First-principles data

Compound, Symmetry, Case, Functional, Calculated E_g (direct) [eV], experiment
In6S7, "P21/m, #11", -, HSE, 0.826, "band gap = 0.64 eV (single crystal, electrical conductivity and Hall coefficient against temperature)"
Bi2O2Te, "I4/mmm, #139", +0.5% uniaxial strain along [110], HSE, 1.677, -